DFT results

1. IrCu2Sn in R3m, at 2.5 GPa: LDA density of states within about 0.2 eV of the Fermi level 0.258 states/eV per atom
2. CrFeSb2 in P-3m1: LDA (remark: doubtful: the run may have ended in a false, metastable or unconverged electronic or spin state) density of states within about 0.2 eV of the Fermi level 1.904 states/eV per atom, mean Fermi velocity 1.541 10⁵ m/s, largest spin moment on one atom 0.000 μB
3. CoNi3Ge2Si2 in Pm, +2.25% biaxial strain in the (001) plane: LDA density of states within about 0.2 eV of the Fermi level 0.310 states/eV per atom
4. NiFe in I41/amd: LDA density of states within about 0.2 eV of the Fermi level 1.054 states/eV per atom, mean Fermi velocity 2.503 10⁵ m/s, spin polarisation near the Fermi level -63.62 %, largest spin moment on one atom 2.530 μB; vs experiment: NiFe (alloy, Fm-3m): ordered moment = 2.6 μB (for Fe, neutron diffuse scattering)
5. Fe2GaAs in P21: optB88-vdW density of states within about 0.2 eV of the Fermi level 1.022 states/eV per atom
6. MoRhIr2 in P3m1: PBE density of states within about 0.2 eV of the Fermi level 0.910 states/eV per atom, mean Fermi velocity 4.446 10⁵ m/s
7. orthorhombic platinum monosilicide: PW91 density of states within about 0.2 eV of the Fermi level 0.233 states/eV per atom
8. Cu2AgSn in Fm-3m, on the lattice of Cu2NiSn: PBEsol density of states within about 0.2 eV of the Fermi level 0.194 states/eV per atom, mean Fermi velocity 13.30 10⁵ m/s
9. TaPt2Te6 in C2/m: rev-vdW-DF2 density of states within about 0.2 eV of the Fermi level 0.519 states/eV per atom
10. Ta3NbC2N2 in P3m1: revPBE density of states within about 0.2 eV of the Fermi level 0.589 states/eV per atom
11. NaGdGa6 in P4/mmm: PBE density of states within about 0.2 eV of the Fermi level 0.505 states/eV per atom, spin polarisation near the Fermi level -5.57 %, largest spin moment on one atom 6.798 μB
12. WNi in R-3m: r2SCAN density of states within about 0.2 eV of the Fermi level 1.020 states/eV per atom, mean Fermi velocity 4.490 10⁵ m/s